As measured, NaFeO2 (R-3m) has a saturation moment per atom of 1.25 μB (in a saturating field, pulsed-field magnetization to 25 T). NaFeO2 (sodium ferrite) (space group #194) was studied in r2SCAN+U, where its total magnetic moment per atom equals 0.00 μ_B/atom.
CaGe2Pd (space group #63) was studied in DFT (r2SCAN), where its total magnetic moment per atom equals 0.00 μ_B/atom.
Within r2SCAN+rVV10, ferroelectric lithium tantalate is found to have a total magnetic moment per atom of 0.00 μ_B/atom.
Within DFT (r2SCAN), AsBa2K (space group #164) (remark: the magnetic order is undecided) is found to have a total magnetic moment per atom of 0.18 μ_B/atom.
Within DFT (r2SCAN), Cu7Hf6Zn16 (space group #225) is found to have a total magnetic moment per atom of 0.00 μ_B/atom.
AlSbTeZn (space group #160) was studied in DFT (r2SCAN), where its total magnetic moment per atom equals 0.00 μ_B/atom.
When Bi2NiMnO6 (C2) is measured, the saturation moment per atom is 0.4 μB (bulk). Within r2SCAN+rVV10, double perovskite bismuth nickel manganese oxide (space group #14) is found to have a total magnetic moment per atom of 0.50 μ_B/atom.
PbSnS2 (space group Pmc21) was studied in r2SCAN+rVV10, where its total magnetic moment per atom equals 0.00 μ_B/atom.
BeCu2Se4Sn (space group #82) was studied in DFT (r2SCAN), where its total magnetic moment per atom equals 0.00 μ_B/atom.
Within vdW-DF3-opt2, SrBi2Te4 (space group R-3m) is found to have a total magnetic moment per atom of 0.00 μ_B/atom.
Ba2Ge3Zn5 (space group #72) was studied in DFT (r2SCAN), where its total magnetic moment per atom equals 0.00 μ_B/atom.
As3Ga3Ti10 (space group #189) was studied in DFT (r2SCAN), where its total magnetic moment per atom equals 0.00 μ_B/atom.
HfPRh (space group #62) was studied in DFT (r2SCAN), where its total magnetic moment per atom equals 0.00 μ_B/atom.
Within r2SCAN+rVV10, BeTe2Zn (space group #115) is found to have a total magnetic moment per atom of 0.00 μ_B/atom.
In6S7 (hexaindium heptasulfide) (space group #11) was studied in DFT (r2SCAN), where its total magnetic moment per atom equals 0.00 μ_B/atom.
Within DFT (r2SCAN), Al4NiRu3 (space group #47) is found to have a total magnetic moment per atom of 0.00 μ_B/atom.